Task: estimate the DFT-LDA result for cubic BaAlF6 (space group Fm-3m).
Answer: ΔEf -3.43 eV/atom

Task: estimate the DFT (PBEsol) result for Mg4TiSiO8 (space group F-43m).
Answer: bulk modulus B0 171 GPa

Task: estimate the DFT (PBEsol) result for tetragonal Ga7As5Sb2 (space group I-4m2).
Answer: C44 47.58 GPa, Poisson's ratio (Voigt–Reuss–Hill average) 0.248, HV (empirical estimate) 5.737 GPa, aggregate compressional wave velocity VP 4.578 km s⁻¹, transverse acoustic velocity vT in polycrystalline form 2.651 km s⁻¹ and elastic Debye temperature θD 302.6 K

Q: What does BEEF-vdW give for tetragonal CoAl3 (space group P4/mmm) (remark: without LO-TO splitting)?
A: The highest Γ-point phonon frequency is 315 cm⁻¹.

Task: estimate the PET-OMat-S (machine-learned potential) result for MoVC2 (space group P63/mmc).
Answer: ΔEf -0.25 eV/atom

Task: estimate the DFT (PBEsol) result for Ti2Pt2GeSi (space group R3m) (-3% biaxial strain in the (0001) plane).
Answer: calculated electronic band gap 0.75 eV

Task: estimate the optB86b-vdW result for tetragonal ZnAu2Al (space group P4/mmm).
Answer: density of states within about 0.2 eV of the Fermi energy 0.236 states/eV per atom and avg. Fermi velocity vF 12.51 10⁵ m/s

Q: What does MACE-MPA-0 (machine-learned potential) give for YPdCu4 (space group R3m)?
A: The C44 is 41.84 GPa, the Poisson's ratio (Voigt–Reuss–Hill average) is 0.319, the aggregate compressional wave velocity VP is 4.301 km s⁻¹, the transverse acoustic velocity vT in polycrystalline form is 2.219 km s⁻¹ and the elastic Debye temperature θD is 296.1 K.

Task: estimate the DFT (PBEsol) result for tetragonal ordered Mg0.2Zn0.8S0.2Te0.8 (space group I-4) (remark: without LO-TO splitting).
Answer: highest Γ-point phonon frequency 284 cm⁻¹

Q: What does OFR2 give for trigonal Mg2Zn4Se3Te3 (space group P3m1)?
A: The conduction-band effective mass is 0.14 m₀.

Q: What does DFT (PBEsol) give for Ta2CrFe (space group P4/mmm)?
A: The average volume per atom is 14.0 Å^3/atom.

Task: estimate the DFT (PBEsol) result for trigonal Cd5HgSe6 (space group P31m).
Answer: lowest ω_opt(Γ) (< 0 if imaginary) 28.98 cm⁻¹, Tr(κL)/3 at room temperature 2.451 W/m·K and phonon thermal conductivity along the c-axis at room temperature 2.705 W/m·K

Q: What does HSE06+D3(BJ) give for monoclinic ordered Zr0.5Ti0.5Te2Br2 (space group C2)?
A: The conduction-band effective mass is 0.24 m₀.

Task: estimate the PBEsol+SOC result for monoclinic CoNiCu10 (space group C2/m).
Answer: net magnetization 0.11 μB per atom

Task: estimate the MACE-MPA-0+D3(BJ) (machine-learned potential) result for InGaO3 (space group Cmc21) (+1.5% uniaxial strain along [100]).
Answer: strain energy Es 1.535 meV/atom and σ_uniaxial (tensile > 0) 2.556 GPa

Task: estimate the DFT (PBEsol) result for rhombohedral ordered Sc0.75In0.125Al0.125N (space group R3m).
Answer: ΔEf -1.65 eV/atom

Task: estimate the DFT (PBEsol) result for trigonal ordered In0.5Ga0.5Sb0.75As0.25 (space group P3m1) (+3% biaxial strain in the (0001) plane).
Answer: density of states within about 0.2 eV of the Fermi energy 0.090 states/eV per atom, strain energy Es 15.79 meV/atom and direction-averaged in-plane stress σip (positive for tension) 2.667 GPa

Task: estimate the PBEsol+D3(BJ) result for orthorhombic ordered Cs0.5Rb0.5Li2As0.5P0.5 (space group Pmm2).
Answer: calculated electronic band gap 0.94 eV

Q: What does DFT (r2SCAN) give for Cu3PSe4 (space group P-43m) (-0.5% biaxial strain in the (001) plane)?
A: The lowest ω_opt(Γ) (< 0 if imaginary) is 57.39 cm⁻¹.

Task: estimate the r2SCAN+rVV10 result for Pd3Sn (space group I4/mmm).
Answer: average volume per atom 15.8 Å^3/atom
In the lab, Pd3Sn (Pm-3m) shows a volume of 15.61 Å³/atom (diffraction).

Task: estimate the PET-OMat-S (machine-learned potential) result for triclinic Na2TlBiI4Br2 (space group P1).
Answer: average volume per atom 41.2 Å^3/atom

Q: What does DFT (r2SCAN) give for tetragonal Mo2Ge3 (space group I4/mmm)?
A: The calculated density is 9.020 g/cm³, the mean distance to the closest neighbouring atom is 2.673 angstrom, the cell parameter a is 3.249 angstrom, the lattice constant c is 14.29 angstrom and the mean Mo-site bond distance (CN = 14) is 2.882 angstrom.

Q: What does MACE-MPA-0+D3(BJ) (machine-learned potential) give for rhombohedral Ba3In4O9 (space group R3)?
A: The lowest ω_opt(Γ) (< 0 if imaginary) is 32.00 cm⁻¹.

Task: estimate the GW (G0W0 from PBEsol) result for tetragonal Ba4Ge3O10 (space group I4/mmm).
Answer: calculated Eg (direct) 2.059 eV